First-principles data

CsMnBr₃ [P6₃/mmc], biaxially strained by -2% in the (0001) plane; r²SCAN (remark: not the ground state; doubtful); hole eff. mass (directional harmonic avg.) 1.123 m₀
CaPb₂Te₃ [P3̄m1], lattice fixed to that of SrPb₂Te₃; PET-OMAD-S (machine-learned potential); modulus of rigidity (Hill average) 20.24 GPa; Young's modulus (Voigt–Reuss–Hill average) 50.72 GPa; C11 58.17 GPa; C12 16.97 GPa; C13 26.46 GPa; C33 52.54 GPa
Hf₂ZrTi₃Sn₃ [Amm2]; optB88-vdW; ΔHf -0.26 eV per atom
Al₅As₄Bi [I4̄]; GW (G0W0@r²SCAN); calculated electronic band gap 1.96 eV
CsCaSbCl₆ [P312], biaxially strained by -0.5% in the (0001) plane; LDA (remark: doubtful: it relaxed to a cell whose proportions differ from the given one's by over 8%); E_strained − E_unstrained 0.179 meV per atom; mean in-plane stress σ∥ (positive = tensile) -0.191 GPa
Ba5Ga5Sn [P-6m2]; PBEsol; DOS near EF (about ±0.4 eV) 0.430 states/eV per atom
ordered CdPbSe₁.₅Te₀.₅ [P3m1]; PBE0; calculated direct band gap 1.955 eV; median energy of optical transitions 5.304 eV
wurtzite MgS, wurtzite-type initial configuration; LDA (remark: doubtful: it includes the strain energy of another functional's geometry); structural energy difference relative to the P3m1 form -4.41 meV per atom
C6H12N2PdS4 [P-1], at 3 GPa; EV93 (remark: doubtful); average electron effective mass 1.49 m₀
Lu₂Ir₅B₄ [Fmmm]; LDA; DOS near EF (about ±0.4 eV) 0.270 states/eV per atom
Cu2ZnTiS2Se2 [Aem2]; HSE06 (remark: doubtful: it includes the strain energy of another functional's geometry); ΔHf -0.73 eV per atom
Li₂CdSTe [P3m1]; r²SCAN; calculated electronic band gap 2.13 eV
La₄Zr₃ScBi₂Sb₂ [C2]; r²SCAN+D3(BJ)-ATM (remark: doubtful: it includes the strain energy of another functional's geometry); ΔHf -0.84 eV per atom
SnS [P21/m]; MS2; calculated electronic band gap 0.27 eV [observed: SnS (orthorhombic layered, Pnma): band gap 1.15 eV (80 K, optical absorption)]
La2PbI2 [R-3m], +1% biaxial strain in the (001) plane; r²SCAN+rVV10; hole eff. mass (directional harmonic avg.) 0.625 m₀; E_strained − E_unstrained 1.369 meV per atom; mean in-plane stress σ∥ (positive = tensile) 0.552 GPa
Pt4CoAl5 [P4/mmm]; PBEsol+SOC; magnetic moment 0.07 μB/atom
PbBeSSe [Cm]; PBEsol; d_avg (Be site to first-shell neighbours) 2.442 Å
Ba₃Sn₂Ge₂ [Immm]; SCAN+rVV10; DOS near EF (about ±0.2 eV) 0.505 states/eV per atom
low-pressure Mg₃BN₃; OFR2; calculated direct band gap 1.429 eV
TaW3Cu2 [Cmmm]; r²SCAN; Debye temperature (elastic) 306.3 K
CaLa₂ZrO₆ [R3]; PBEsol; average volume per atom 14.8 A^3/atom
AlSe2 [Pa-3]; r²SCAN+D3(BJ); crystallographic density Dx 5.228 g/cc; mean nearest-neighbour distance 2.541 Å; a 6.171 Å; minimum Al–neighbor distance d_min 2.541 Å
Ga₃AlNSb₃ [R3m]; PBEsol; ΔHf 0.06 eV per atom
ZnAlSbSe [R3m]; PET-OMat-S (machine-learned potential); ΔHf -0.41 eV per atom